C54 TiGe$_{2}$ in Fddd, biaxially strained by -1% in the (001) plane by HSE06 hybrid DFT → volume 15.4 Å³ per atom; vs observed: unstrained TiGe2 (Fddd): volume 15.97 Å³/atom (diffraction)
beryllium cadmium tin phosphide BeCdSn$_{2}$P$_{4}$ in I-4 by DFT (PBEsol) → volume 22.1 Å³ per atom